Computed values

When ordered In0.5Ga0.5P in P3m1, no. 156 is calculated with GFN1-xTB (tight binding), the lowest ω_opt(Γ) (< 0 if imaginary) is 40.63 1/cm.
We ran PBEsol on CuAu-ordered AISe (-1.5% biaxial strain in the (110) plane) and found that its lowest ω_opt(Γ) (< 0 if imaginary) is 28.01 1/cm.
When fcc scandium(II) hydride (+3% biaxial strain in the (001) plane) is calculated with PET-OMAD-S (machine-learned potential), the lowest ω_opt(Γ) (< 0 if imaginary) is 995.9 1/cm.
When ordered Ge0.25Si0.75 in Imm2, no. 44 (+1% biaxial strain in the (010) plane) is calculated with SevenNet-0 (machine-learned potential), the lowest ω_opt(Γ) (< 0 if imaginary) is 93.61 1/cm.
We ran MEAM (force field) on FeCoNi in P3m1, no. 156 and found that its lowest ω_opt(Γ) (< 0 if imaginary) is 119.1 1/cm.
We ran r2SCAN on YScN2 in P4/mmm, no. 123 (-4.5% uniaxial strain along [100]) and found that its lowest ω_opt(Γ) (< 0 if imaginary) is -198.6 1/cm.
When TaWN2 in Pmm2, no. 25 is calculated with r2SCAN, the lowest ω_opt(Γ) (< 0 if imaginary) is 140.4 1/cm.
When RuCo2Si6 in Immm, no. 71 is calculated with PET-OMat-S (machine-learned potential), the lowest ω_opt(Γ) (< 0 if imaginary) is 90.04 1/cm.
When Al2AsBi in P3m1 (on the lattice of Al2AsSb) is calculated with PET-OMat-S (machine-learned potential), the lowest ω_opt(Γ) (< 0 if imaginary) is 42.70 1/cm.
We ran PET-MAD-S 1.6 (machine-learned potential) on La2Ag4PbGa in R-3m and found that its lowest ω_opt(Γ) (< 0 if imaginary) is 27.43 1/cm.
When Fe4WTeO12 in Cmmm is calculated with PET-OMat-S (machine-learned potential), the lowest ω_opt(Γ) (< 0 if imaginary) is 57.94 1/cm.
We ran PBEsol on a freestanding sheet of CoBrCl (+1% biaxial strain in its plane) and found that its lowest ω_opt(Γ) (< 0 if imaginary) is -44.84 1/cm.
We ran PBEsol on LuCo4P2 in P42/mnm and found that its lowest ω_opt(Γ) (< 0 if imaginary) is 96.22 1/cm.
When InGaAlAs3 in P3m1, no. 156 is calculated with PBE, the lowest ω_opt(Γ) (< 0 if imaginary) is 48.15 1/cm.
When indium trifluoride (InF3) in Pm-3m, no. 221 (-3% biaxial strain in the (110) plane, other dimensions held) is calculated with MACE-MPA-0+D3(BJ) (machine-learned potential), the lowest ω_opt(Γ) (< 0 if imaginary) is 62.39 1/cm.
When wurtzite gallium mononitride (-0.75% biaxial strain in the (0001) plane) is calculated with PBE, the lowest ω_opt(Γ) (< 0 if imaginary) is 135.5 1/cm, the mean clamped-ion dielectric constant is 5.957 and the isotropically averaged refractive index n(λ → ∞) is 2.441. Experiment gives unstrained GaN (hexagonal, P63mc) an electronic permittivity of 5.35 (298 K). Experiment gives unstrained GaN (wurtzite, P63mc) a refractive index of 2.33 (visible range).
When RbCa4AsO3 in P-6m2 (-1.6% uniaxial strain along [0001]) is calculated with PBE, the lowest ω_opt(Γ) (< 0 if imaginary) is -29.90 1/cm, the mean clamped-ion dielectric constant is 4.335 and the isotropically averaged refractive index n(λ → ∞) is 2.082.
When TiZrO4 in Cmmm is calculated with SevenNet-l3i5 (machine-learned potential), the lowest ω_opt(Γ) (< 0 if imaginary) is -203.4 1/cm.
We ran AM05 on GeSi5 in I-4m2, no. 119 and found that its lowest ω_opt(Γ) (< 0 if imaginary) is 108.1 1/cm.
We ran PBE+D3(BJ) on InSbSe2Te in R3m, no. 160 (on the lattice of BiSbSe2Te) and found that its lowest ω_opt(Γ) (< 0 if imaginary) is 37.70 1/cm.
We ran PBEsol on 4H-carborundum (+1% uniaxial strain along [0001], other dimensions held) and found that its lowest ω_opt(Γ) (< 0 if imaginary) is 188.5 1/cm and its mean clamped-ion dielectric constant is 7.212. Experiment gives unstrained SiC (4-layer polytype, P63mc) an electronic permittivity of 6.56 (in the basal plane, long-wavelength limit of Cauchy fit to measured indices).
We ran r2SCAN on GaInO3 in P6_3/mmc, no. 194 and found that its lowest ω_opt(Γ) (< 0 if imaginary) is 86.77 1/cm.
We ran PBE on In2ScLaO6 in P-6m2 and found that its lowest ω_opt(Γ) (< 0 if imaginary) is -215.6 1/cm.
We ran PBEsol on Ga4PAs2Sb in P3m1, no. 156 and found that its lowest ω_opt(Γ) (< 0 if imaginary) is 39.29 1/cm.
When orthorhombic dicalcium silicide is calculated with PBE+D3(BJ), the lowest ω_opt(Γ) (< 0 if imaginary) is 96.91 1/cm.
When B1 zirconium(III) nitride (-0.75% uniaxial strain along [001]) is calculated with MACE-MPA-0 (machine-learned potential), the lowest ω_opt(Γ) (< 0 if imaginary) is 411.9 1/cm.
We ran SevenNet-l3i5+D3(BJ) (machine-learned potential) on LaScAl2O6 in I-42m and found that its lowest ω_opt(Γ) (< 0 if imaginary) is -192.5 1/cm.
When Fe5Co2Pd2Pt in Amm2, no. 38 is calculated with EAM (force field) (remark: doubtful: it relaxed to a cell whose proportions differ from the given one's by over 8%), the lowest ω_opt(Γ) (< 0 if imaginary) is 39.66 1/cm.
We ran MACE-MPA-0 (machine-learned potential) on Cu3HgC in Pm-3m, no. 221 (+2.4% biaxial strain in the (001) plane) and found that its lowest ω_opt(Γ) (< 0 if imaginary) is 75.63 1/cm.
We ran PET-MAD-S 1.6 (machine-learned potential) on CuAu-ordered In0.5Ga0.5Sb and found that its lowest ω_opt(Γ) (< 0 if imaginary) is 51.04 1/cm.
We ran PBE on ferroelectric LiTaO3 in R3c (+2.25% biaxial strain in the (0001) plane) and found that its lowest ω_opt(Γ) (< 0 if imaginary) is 120.8 1/cm.
We ran Stillinger-Weber (force field) on CdHgZnTe3 in P3m1, no. 156 and found that its lowest ω_opt(Γ) (< 0 if imaginary) is 38.75 1/cm.